Simulation summary

Compound & Space group & Theory & Atomic volume [Å^3/atom] & experiment \\
\hline
R-Nb2O5 & C2/m & r²SCAN+rVV10 & 14 & volume 14.64 Å³/atom (diffraction) \\
monoclinic ordered CrAs0.5P1.5 & Pm & r2SCAN & 16 & - \\
KGaRu2O6 & C2/m & r²SCAN+rVV10 & 14 & - \\
orthorhombic CoGeTa3 & Pmc2_1 & PBE & 16 & - \\
tetragonal Au6GdSi2 & P4/mmm & PBE & 19 & - \\
triclinic O15V7 & P1 & r²SCAN+U & 14 & - \\
TlCu(CN)2 & P21/c & r2SCAN & 18 & - \\
monoclinic F4FeNa & C2/c & r²SCAN+U & 13 & F4FeNa (P21/c): volume 12.99 Å³/atom (diffraction) \\
hexagonal B4Co6LuY & P6/mmm & r2SCAN & 11 & - \\
tetragonal BaN5Ta2Y & P4/mmm & r2SCAN & 14 & - \\
TiSi2S4Br3 & Imma & r2SCAN & 29 & - \\
Si2P2Se & Cmc21 & r2SCAN & 21 & - \\
MnTi2S6 & P-3m1 & r²SCAN+rVV10 & 19 & - \\
tetragonal F6Pb2Zn & I4/mmm & r2SCAN & 14 & - \\
Na2MgSn & F-43m & r2SCAN & 24 & Na2MgSn (P63/mmc): volume 27.85 Å³/atom (293 K, diffraction) \\
hexagonal ordered K0.5Na0.5C & P6_3/mmc & r2SCAN & 20 & - \\
monoclinic Be3MgN8Si4 & P2_1 & r2SCAN & 9 & - \\
RbOH & Amm2 & r²SCAN+rVV10 & 16 & - \\
orthorhombic Ba2EuO3 & Cmcm & r²SCAN+rVV10 & 19 & - \\
Be2As2O7 & P-3 & r²SCAN+rVV10 & 14 & - \\
rhombohedral H6NSi & R-3m & r²SCAN+rVV10 & 11 & - \\
orthorhombic Cr4Fe3Nb3O20 & Cmmm & r²SCAN+U & 11 & - \\
cubic Cl6HfIn2 & Fm-3m & r²SCAN+rVV10 & 27 & - \\
delafossite CoO2Pd & R-3m & PBE & 11 & - \\